First-principles data

Formula & Space group & System & Theory & Remark & Computed band gap [eV] & measured \\
\hline
Sr$_2$ZrPbO$_6$ & P4/mmm & with the lattice vectors of Sr$_2$TiPbO$_6$ & SCAN & - & 1.3 & - \\
ordered PbHf$_{0.5}$Ti$_{0.5}$O$_3$ & P4/mmm & P = 15 GPa & DFT (PBE) & - & 1.6 & - \\
Pb$_3$Ge$_5$S$_3$Se$_5$ & - & freestanding sheet, with the lattice vectors of Sn$_3$Ge$_5$S$_3$Se$_5$ & DFT (PBEsol) & - & 0.6 & - \\
ordered Zr$_{0.5}$Ti$_{0.5}$O$_2$ & C2/m & -0.75% equibiaxial strain in (010) & HSE03 & - & 4.8 & unstrained Zr0.5Ti0.5O2 (alloy, Pbcn): band gap 3.65 eV (diffuse reflectance at room temperature) \\
Pb$_2$ZrSnO$_6$ & P4mm & - & HSE06 hybrid DFT & - & 3.4 & - \\
Sb$_2$Te$_3$ & R-3m & P = 2 GPa & PBE0 & - & 0.3 & Sb2Te3 (R-3m) at ambient pressure: band gap 0.28 eV \\
rocksalt CoO & Fm-3m & - & LAK & not the ground state & 0.0 & - \\
RuS$_2$ & Pnnm & - & revPBE & - & 0.7 & RuS2 (Pa-3): band gap 1.4 eV \\
In6GaAlN8 & Pm & -0.5% biaxial strain in the (001) plane & DFT-LDA & doubtful: the gap is so narrow that the bands may be crossed or inverted & 0.0 & - \\
BaPbZr$_2$O$_6$ & Pmm2 & - & HSE06@PBE & - & 5.0 & - \\
ScYO$_3$ & P3m1 & - & GW (G₀W₀@PBE) & - & 5.7 & ScYO3 (phase not stated): band gap 5.8 eV (film, co-sputtered on Ge) \\
ordered NiGe$_{0.5}$Si$_{0.5}$ & Pmc2$_1$ & -1.5% strain applied along the [010] axis & LDA (VWN) & - & 0.0 & - \\
ScInGa$_2$O$_6$ & Cm & +2% equibiaxial strain in (001) & DFT (PBE) & - & 2.1 & - \\
ScGaBN3 & Cm & - & DFT (PBEsol) & - & 1.8 & - \\
ordered AlTe$_{0.5}$Se$_{0.25}$S$_{0.25}$ & P3m1 & - & GW (G₀W₀@PBE) & - & 1.6 & - \\
2H-SiC & - & +0.75% equibiaxial strain in (0001) & GW (G₀W₀@LDA) & - & 3.3 & unstrained SiC (P63mc): band gap 3.33 eV (optical) \\
PbNdZnTaO6 & F-43m & at 20 GPa & DFT (PBE) & - & 0.0 & - \\
Li$_2$AgBi & F-43m & +0.5% strain applied along the [001] axis & DFT-LDA & - & 0.0 & - \\
Nb$_6$Zn$_7$ & R-3m & -1.5% equibiaxial strain in (0001) & DFT (PBEsol) & - & 0.0 & - \\
GaAl$_2$As$_3$ & Cm & Cm atomic arrangement with 44% mixed pairs & HSE06@PBE & - & 1.9 & - \\
ordered Hf$_{0.25}$Zr$_{0.75}$N & C2/m & +0.8% strain applied along the [010] axis & DFT (PBEsol) & - & 0.0 & - \\
Te & C2/m & - & SCAN & - & 0.0 & Te (P3121): band gap 0.33 eV (0 K) \\
HfVMo$_2$N$_4$ & Pmm2 & with the lattice vectors of HfZrMo$_2$N$_4$ & revPBE & - & 0.0 & - \\
ScZrCo$_2$In & Cmmm & - & DFT (PBE) & - & 0.0 & - \\